Calculated properties

PET-MAD-S 1.6 (machine-learned potential) gives Hf3Zr3TiN7 in I4mm, no. 107 a frequency of the lowest Γ-point optical mode (negative values denote imaginary frequencies) of 62.76 cm^-1.
HSE06@PBE gives SnGeSi2O8 in P1, no. 1 (+1% biaxial strain parallel to (001)) a calculated energy gap of 4.9 eV.
PET-OMat-S+D3(BJ) (machine-learned potential) predicts that Rb4CdAsP in R3m, no. 160 has a volume of 41 A^3/atom.
PET-MAD-S 1.6 (machine-learned potential) predicts that Zr6NiZn in Pm-3, no. 200 (uniaxially strained by -1.6% along [111]) has a strain energy per atom of 1.364 meV per atom and a uniaxial stress (tension positive) of -1.363 GPa.
LDA predicts that CdSnO2 in P4/nmm (at 0.5 GPa) has an effective mass of electrons of 0.46 m_0.
PBEsol gives AlB2-type HfB2 (+2.4% biaxial strain parallel to (0001)) a volume of 10 A^3/atom. When unstrained HfB2 (P6/mmm) is measured, the volume is 9.90 Å³/atom (diffraction).
r²SCAN predicts that Co3Ni4Ge4 in P3m1, no. 156 has a density of electronic states g(E) within roughly 0.4 eV on either side of the Fermi level of 0.808 states/eV per atom.
PBEsol predicts that a 2D slab of Ta3NbS8 (+1% equibiaxial in-plane strain) has a density of electronic states g(E) within roughly 0.2 eV on either side of the Fermi level of 0.714 states/eV per atom, a strain energy per atom of 2.803 meV per atom and an average in-plane stress σ2D (+ tensile, − compressive) of 1.515 N/m.
r²SCAN predicts that YLuTa2O8 in P2 (+2.4% biaxial strain in the (010) plane, other dimensions held) has a harmonic mean of the directional hole effective masses of 1.468 m_0, a strain energy per atom of 17.85 meV per atom and an average in-plane stress (tensile positive) of 9.837 GPa.
PBEsol predicts that Zn2SSe in P3m1 has a harmonic mean of the directional hole effective masses of 0.318 m_0.
MACE-MPA-0 (machine-learned potential) predicts that ScGa3Al4N8 in Cm, no. 8 has an isotropic shear modulus μ (Hill approximation) of 93.18 GPa, a Young's modulus E in the Hill approximation of 235.5 GPa, a Poisson's ratio (Voigt–Reuss–Hill average) of 0.264, an aggregate compressional wave velocity VP of 8.243 km/s, a shear sound speed (polycrystalline) of 4.668 km/s and an elastic Debye temperature θD of 684.5 K.
r²SCAN predicts that K2Cu2SeTe in P4mm, no. 99 has a volume of 25 A^3/atom.
HSE06@PBE predicts that InGa2P3 in P3m1 has a calculated lowest direct bandgap of 1.823 eV.
LAK gives Pd8Ge3Si in P-6m2 a density of electronic states g(E) within roughly 0.4 eV on either side of the Fermi level of 0.401 states/eV per atom.
PET-OMat-S (machine-learned potential) gives ScAlN2 in R3m, no. 160 (+0.75% biaxial strain parallel to (10-10)) a volume of 13 A^3/atom.
PET-OMAD-S (machine-learned potential) gives CdZnSe2 in R3m, no. 160 (remark: without LO-TO splitting) a top zone-centre optical mode of 210 cm^-1.